According to HSE06, CaEuFe4Si4 [Cmmm] (remark: doubtful) has a bulk modulus K of 83 GPa.
At the HSE06 level, the (10-10) surface of Y2PdAs2 [P63mc] (7.4 Å film) (remark: doubtful) shows a DOS within ~0.2 eV of EF of 0.297 states/eV per atom.
At the PBEsol level, cadmium incorporated on the antimony sublattice in americium monoantimonide (AmSb) [R-3m] (1 out of 14) shows a unit-cell edge length a of 4.426 Å, a c of 10.77 Å, a mean dopant-site bond length (CN = 6) of 3.263 Å and a ΔV/V (per-atom volumes) of 1.211 %.
According to PBEsol, CaCr2O6 [C2/m] has a largest on-site spin moment of 0.729 μ_B.
Experimentally, Ga2Te5 (I4/m) has a smallest direct gap of 1.36 eV (film, optical absorption corrected for scattering). At the HSEsol level, molybdenum incorporated on the tellurium sublattice (4-fold site) in digallium pentatelluride (Ga2Te5) [I4/m] (1 out of 20) shows a calculated width of the largest electronic gap close to EF of 1.454 eV, a calculated energy gap between occupied and unoccupied states of 1.454 eV, a total magnetic moment per cell of 4 μ_B and a largest on-site spin moment of 3.263 μ_B.
At the r2SCAN level, a neutral hafnium vacancy in Fe9Hf2Sc [R-3m] (36-atom supercell) shows a mean outward displacement of first-shell atoms from the defect site of 0.008 Å and a largest displacement magnitude among host-lattice atoms of 0.156 Å.
At the HISS level, AgPtZn7 [Fmm2] shows a calculated energy gap of 0.0 eV.
At the PBEsol level, a film with its surfaces parallel to the (100) planes of CdCl2F2Rb2 (thickness t ≈ 9 Å (ordered-cell indices), Cu substitution at the outermost Cd sites) shows an electron affinity (EA) of 5.2 eV.
At the LDA level, Pb4SeSn2Te5 [P3m1] (remark: doubtful: the cell may not be fully relaxed) shows a calculated width of the largest electronic gap close to EF of 0.408 eV and a calculated energy gap between occupied and unoccupied states of 0.408 eV.
At the LDA level, a (100)-oriented GePd2Si surface [P21] (film thickness 4.9 Å) shows a calculated energy gap of 0.0 eV.
According to HSE06, a (110)-oriented In2Mg4N surface [I41/amd] (film thickness 4.6 Å) has a DOS within ~0.2 eV of EF of 0.248 states/eV per atom.
According to r2SCAN, germanium incorporated on the aluminum sublattice in rhombohedral AlBiO3 [R3c] (1 out of 8) has a unit-cell edge length a of 5.384 Å, a c of 13.38 Å, a mean dopant-site bond length (CN = 6) of 1.903 Å and a ΔV/V (per-atom volumes) of 0.576 %.
At the LDA level, Mo2Se3Te [P-1] (remark: doubtful: it includes the strain energy of another functional's geometry) shows a formation enthalpy of -0.5 eV atom⁻¹.
According to HSE06, gallium incorporated on the aluminum sublattice (site 1 of 3) in Al6HfMgN8 [C2/m] (1 out of 12) has a calculated width of the largest electronic gap close to EF of 2.459 eV and a calculated energy gap between occupied and unoccupied states of 2.459 eV.
According to r²SCAN+D3(BJ), iodine incorporated on the selenium sublattice (site 2 of 3) in monoclinic diarsenic triselenide [P21/c] (1 out of 24) has a total magnetic moment per cell of 1 μ_B and a largest on-site spin moment of 0.333 μ_B.
At the rVV10 level, a 2D sheet of Br6GePb2 [P-31m] (1 ML) shows an electron affinity (EA) of 4.4 eV.